## AlCu (P-6m2), +2% uniaxial strain along [1-100]
DFT-PBE results
V/N: 13.8 Å^3/atom
experiment: unstrained AlCu (C2/m): volume 14.03 Å³/atom (diffraction)